[LDA] B2 RuSc (Pm-3m): atomic volume = 15.5 Å³ per atom; vs observed: volume 16.43 Å³/atom (diffraction)
[GGA-PBE] ordered GeS₀.₅Se₀.₅, sheet: lattice constant a = 3.847 angstrom, average distance from each atom to its closest neighbor = 2.470 angstrom, thickness between the outermost atoms = 2.502 angstrom, shortest Ge nearest-neighbour distance = 2.402 angstrom, longest center-to-vertex distance in the Ge coordination polyhedron = 2.628 angstrom